Computed values

Compound & Space group & Case & Method & Result & lab value \\
\hline
titanium silicon carbide (Ti$_{3}$SiC$_{2}$) & P6$_{3}$/mmc & - & r2SCAN, Reuss's bound at 300 K & r2SCAN Reuss-averaged bulk modulus at 300 K 186.0 GPa & bulk modulus = 187 GPa (polycrystal) \\
chalcopyrite CdSiSb$_{2}$ & - & - & HSE06 & electron complexity factor (HSE06) 0.9; HSE06 conduction-band effective mass in the light-mass direction 0.06 m_0; HSE06 conduction-band effective mass in the heavy-mass direction 0.07 m_0; HSE06 minimum direct CB1–CB2 splitting near the CBM 0.04 eV; assured N$_{v}$*K* for electrons (HSE06) 0.9; assured electron density-of-states effective mass (HSE06) 0.06 m_0 & - \\
MgSiTeO6 & P-31c & - & r2SCAN & lattice contribution to the thermal conductivity along a at 300 K (Boltzmann transport, r2SCAN functional) 20.04 W/(m K); lattice thermal cond. κ$_{latt}$ ∥ b (T = 300 K, r2SCAN, Boltzmann eq.) 20.04 W/(m K); lattice thermal conductivity along the c axis at 300 K (BTE, r2SCAN) 7.72 W/(m K); κ-weighted median phonon MFP (r2SCAN, BTE, 300 K) 59.0 nm; average lattice thermal conductivity κ$_{L}$ at 300 K without isotope scattering (Boltzmann transport equation, r2SCAN) 16.36 W/(m K); four-phonon scattering fraction for heat-carrying modes at 300 K from the Boltzmann transport equation with r2SCAN 3.8 % & - \\
SnAc$_{2}$Te & I4$_{1}$/amd & - & r2SCAN+rVV10 & E$_{form}$ -1.4 eV per atom & - \\
CrMn$_{2}$SbO$_{6}$ & R3 & double counting: following, bands: pbesol, kelvin: 600, wavelength: 633 & PBEsol+DMFT at 600 K with no U on the anions & energy gap of the paramagnetic state in the DFT+DMFT calculation of optical properties 1.5 eV; DMFT reflectance at 633 nm 16 %; absorption coefficient at a wavelength of 633 nm from dynamical mean-field theory 0.7 per μm; optical absorption edge of the insulator at α = 5 μm⁻¹ from dynamical mean-field theory 2.5 eV; α$_{sol}$ (200 nm insulator film, DMFT) 22 % & - \\
zircon-type YAsO4 & I41/amd & - & r2SCAN, at 300 K with vibrations & r2SCAN volume at 300 K including vibrational effects 13.20 A^3/atom & volume = 12.40 Å³/atom (diffraction) \\
Hf4ZrN6 & C2/m & (10-1) surface & r2SCAN & work function Φ 2.5 eV & - \\
Zr$_{2}$AsS & R3m & - & r2SCAN & rms group velocity of electrons at the Fermi energy 3.98 10⁵ m/s; a-axis plasma energy ħω_p 3.06 eV; intraband plasma frequency for b-axis polarisation 3.06 eV; c-axis plasma energy ħω_p 4.40 eV & - \\
beta-V$_{4}$As$_{3}$ & - & - & r2SCAN, with independent particles & imaginary part of the film's refractive index at 193 nm 2.23; index of refraction of the film at 193 nm 1.75 & - \\
cubic zinc nitride & - & - & HSE06 & electron complexity factor (HSE06) 0.9; HSE06 conduction-band effective mass in the light-mass direction 0.10 m_0; HSE06 conduction-band effective mass in the heavy-mass direction 0.10 m_0; HSE06 minimum direct CB1–CB2 splitting near the CBM 2.26 eV; assured N$_{v}$*K* for electrons (HSE06) 0.9; assured electron density-of-states effective mass (HSE06) 0.09 m_0 & - \\
SmO$_{2}$H$_{2}$Cl & Pnma & - & HSE06+D3 & calculated density 5.09 g/cm³; energy relative to competing phases -41 meV per atom & SmO2H2Cl (P21/m): density = 4.93 g/cm³ (single crystal, X-ray density, X-ray diffraction) \\
copper metavanadate (CuV$_{2}$O$_{6}$) & P$\bar{1}$ & gap: HSE06, wavelength: 193, thickness: 500 & r2SCAN & theoretical Kane energy E$_{P}$ of the lowest direct interband transition 0.05 eV & - \\
CoSr$_{2}$Si$_{2}$O$_{7}$ & P$\bar{4}$2$_{1}$m & - & r2SCAN+U, for one domain at 0 K & absolute c-axis piezoelectric strain coefficient d$_{33}$ 0.0 pC/N & - \\
cubic barium zirconate & Pm$\bar{3}$m & - & G0W0 with spin-orbit coupling & theoretical E$_{gap}$ 5.1 eV & band gap = 5.0 eV (perovskite, powder, optical spectroscopy) \\
Bi$_{3}$Mg$_{3}$Ca & R3c & - & r2SCAN & atomic volume 28 A^3/atom & - \\
GaZn$_{2}$AgSe$_{4}$ & I$\bar{4}$ & - & r2SCANh & theoretical direct gap E$_{g}$^dir 1.61 eV; bandgap calculated with spin–orbit coupling (SOC) 1.52 eV; calculated density 5.47 g/cm³; energy relative to competing phases 21 meV per atom & - \\